First-principles data

[DFT (r2SCAN)] rubidium indium iodide (RbIn4I5) (I4/m, #87) (remark: without LO-TO splitting): ω_max(Γ) = 105 cm-1
[hybrid DFT (HSE06)] Hf4Ta2Nb2Si3Ge (C2): formation enthalpy = -0.75 eV atom⁻¹
[hybrid DFT (HSE06)] Cd3S2Se (Immm), at 0.5 GPa (remark: without LO-TO splitting): ω_max(Γ) = 241 cm-1
[LAK] SnGeTiO6 (P312, #149): computed band gap = 3.04 eV
[HISS] YScIn (P4/nmm): electronic density of states near the Fermi level (within about 0.2 eV) = 0.713 states/eV per atom
[evGW0@r2SCAN] SiSn (P63mc, #186): computed min. direct gap = 1.018 eV
[PET-OMAD-S (machine-learned potential)] BeCdSi2As4 (I-4, #82), uniaxially strained by -2.25% along [001]: average volume per atom = 21.0 Å3/atom
[MACE-MPA-0 (machine-learned potential)] Fe-Pt-Mn compound Fe3PtMn2 (Cmmm, #65): average volume per atom = 12.4 Å3/atom
[DFT (PBEsol)] WSi3C4 (Amm2, #38), -1.5% isotropic strain within the (001) plane: electronic density of states near the Fermi level (within about 0.2 eV) = 0.356 states/eV per atom, strain energy per atom = 4.399 meV atom⁻¹, average of the two in-plane principal stresses (tension taken as positive) = -4.567 GPa
[DD-RSH-CAM] potassium sodium titanium fluoride (KNaTiF6) (P312, #149), +1% isotropic strain within the (10-10) plane: computed min. direct gap = 12.60 eV
[PET-OMAD-S (machine-learned potential)] Nb-Ta compound NbTa3 (P4/mmm, #123): average volume per atom = 17.6 Å3/atom
[DFT (PBEsol)] LaNbO4 (I41/a), +0.8% biaxial strain in the (001) plane: strain energy per atom = 1.365 meV atom⁻¹, average of the two in-plane principal stresses (tension taken as positive) = 1.968 GPa
[DFT (r2SCAN)] Sn4S7Se (Cm, #8) (remark: doubtful: it includes the strain energy of another functional's geometry): formation enthalpy = -0.50 eV atom⁻¹
[SevenNet-0 (machine-learned potential)] Ce-Ag-Ga compound CeAg2Ga (Fm-3m, #225): VRH shear modulus G = 8.00 GPa, Young's modulus E in the Hill approximation = 23.19 GPa, elastic stiffness coefficient c11 = 76.93 GPa, elastic stiffness coefficient c12 = 76.31 GPa, elastic stiffness coefficient c44 = 25.17 GPa, isotropic Poisson ratio (VRH) = 0.450
[AM05] Ga3B2P5 (Imm2, #44): formation enthalpy = -0.26 eV atom⁻¹
[hybrid DFT (HSE06)] barium zirconium tin oxide (Ba2ZrSnO6) (Fm-3m, #225): computed band gap = 5.94 eV; vs measured: BaZr0.5Sn0.5O3 (alloy, Pm-3m): band gap = 4.2 eV (UV-vis diffuse reflectance at room temperature)
[DFT (r2SCAN)] vanadium selenide (V3Se) (Pm-3n, #223), in the unit cell of Nb3Se: electronic density of states near the Fermi level (within about 0.2 eV) = 0.890 states/eV per atom
[SevenNet-l3i5 (machine-learned potential)] Hf-Ir-Cu compound Hf3Ir2Cu (P4/mmm, #123) (remark: doubtful: it relaxed to a cell whose proportions differ from the given one's by over 8%): elastic stiffness coefficient c44 = 48.22 GPa, isotropic Poisson ratio (VRH) = 0.415, longitudinal wave velocity of the polycrystalline aggregate = 3.632 km s⁻¹, S-wave velocity of the polycrystalline material = 1.384 km s⁻¹, Debye temperature derived from elastic moduli = 180.4 K
[DFT (r2SCAN)] SrLiBi (I41md) (remark: doubtful): m_e* = 0.11 m_e
[DFT (PBEsol)] La-Cu-In compound La4CuIn3 (Pmm2, #25), uniaxially strained by +1% along [010]: average volume per atom = 29.6 Å3/atom
[PET-OMat-S (machine-learned potential)] ZnAg (R-3m): formation enthalpy = -0.05 eV atom⁻¹; vs measured: ZnAg (phase not stated): formation enthalpy = -14.2 kJ/mol (298 K)
[PET-MAD-S 1.6 (machine-learned potential)] Y2GeS (I-42d, #122), in the unit cell of In2GeS (remark: without LO-TO splitting): ω_max(Γ) = 324 cm-1
[DFT (r2SCAN)] Cs-Ba-Sr-Bi compound Cs4BaSr3Bi4 (I-42m, #121), -1.6% isotropic strain within the (001) plane: strain energy per atom = 1.864 meV atom⁻¹, average of the two in-plane principal stresses (tension taken as positive) = -0.368 GPa
[DFT (r2SCAN)] LiIn2AsTe2 (I-4m2): direction-averaged hole mass m_h (harmonic mean) = 0.276 m_e
[PET-OMAD-S+D3(BJ) (machine-learned potential)] chalcopyrite MgSiAs2, +1.6% isotropic strain within the (100) plane: strain energy per atom = 2.825 meV atom⁻¹, average of the two in-plane principal stresses (tension taken as positive) = 1.184 GPa
[hybrid DFT (HSE06)] Ag-Zr-Ru-Rh compound AgZrRuRh (F-43m, #216): average volume per atom = 16.2 Å3/atom
[hybrid DFT (HSE06)] barium tin germanide (Ba2SnGe) (C2, #5): electronic density of states near the Fermi level (within about 0.4 eV) = 0.306 states/eV per atom
[HISS] Na2ZnSnSTe3 (Cm, #8): computed band gap = 1.20 eV
[DFT (PBEsol)] Cd-Au-Ag-Zn compound CdAu2Ag6Zn3 (C2/m, #12): formation enthalpy = -0.08 eV atom⁻¹
[DFT (r2SCAN)] Be2Mg2OTe3 (P-4m2): computed band gap = 1.65 eV
[DFT (r2SCAN)] Ag2PSe4 (I-42m, #121): average volume per atom = 27.4 Å3/atom
[DFT (PBEsol)] barium cadmium bismuth arsenide (Ba2CdBiAs) (Cmc21, #36): bulk elastic modulus = 35 GPa